First-principles data

formula  symmetry  case  theory  remark  mean atomic volume [A^3/atom]  experiment
potassium sodium silver oxide K4Na3AgO4  I-42m  -  WC  -  16.6  -
Zn4Se2STe  I-42m  -  MACE-MPA-0+D3(BJ) (machine-learned potential)  -  23.2  -
silver titanium telluride Ag4TiTe4  I-42m  ε_biax = -1.5% in the (110) plane  r²SCAN  -  29.0  -
Hg2Cd2STe3  P3m1  -  DFT-LDA  -  31.4  -
strontium copper oxide SrCu3O4  Cmmm  -  GGA-PBEsol  doubtful  13.1  -
Sn2Si2CGe3  Amm2  pressurized to 6 GPa  GGA-PBEsol  -  19.8  -
intermetallic PdAuNiSn2  P3m1  -  r²SCAN  -  18.3  -
Pd2CuSn  Fmmm  -  HSE  -  15.4  -
PbCa2SrTeSe3  Pm  -  r²SCAN  -  29.8  -
intermetallic ScAu4Zn  P-1  -  HSE03  -  17.6  -
intermetallic MoRuNiAl  F-43m  -  rMS-RPBEl  -  13.6  -
L12 Ni3Ti  -  -  rSCAN  -  11.4  Ni3Ti (P63/mmc): volume 11.67 Å³/atom (diffraction)
Cs2Rb2BeP2  R-3m  -  HSE  -  38.7  -
BaSrS2O8  R-3  -  PET-MAD-S 1.6+D3(BJ) (machine-learned potential)  -  14.3  -
In4Ga3Sb3As4  R3m  -  r²SCAN  -  28.8  -
ZrAl4SiO10  Amm2  -  MACE-MPA-0+D3(BJ) (machine-learned potential)  -  10.3  -
LiNO2  Imm2  -  r²SCAN  -  9.9  -
intermetallic Y2Cu3In  Cm  -  r2SCAN+SOC  -  19.5  -
LaPtIn3  Fmm2  -  GGA-PBEsol  -  24.0  -
anti-ThCr2Si2-type BiLa2O2  -  -  DFT-LDA  -  22.3  -
intermetallic Ti3Al5  Fmm2  -  GGA-PBEsol  -  16.1  -
intermetallic LaGa3Al  I4mm  -  GGA-PBEsol  -  20.2  -
CsNa2Sc3Se6  Cm  -  PET-OMat-S (machine-learned potential)  -  26.5  -
CaCu2Sn2  C2/m  -  HSE  -  21.5  -
BaLaZn2Si2  P-3m1  +2% biaxial strain in the (0001) plane  r²SCAN  -  25.3  -
calcium molybdenum oxide CaMo2O4  I4_1/amd  uniaxially strained by +2.4% along [100]  SOGGA11  -  11.8  -
In2Cu2NiPdZr2  P-4m2  -  HSE  -  16.5  -
CuAgCd2Ga2Se6  P1  -  r²SCAN  -  25.1  -
bcc molybdenum  -  -  PET-MAD-S 1.6 (machine-learned potential)  -  15.8  volume 15.58 Å³/atom (diffraction)
MgO2  Pa-3  -1% biaxial strain in the (001) plane  MACE-MPA-0 (machine-learned potential)  -  9.8  -
Ga7P4Sb3  R3m  -  GGA-PBEsol  -  23.6  -
VCo3Te4  P-43m  -  HSE  -  21.5  -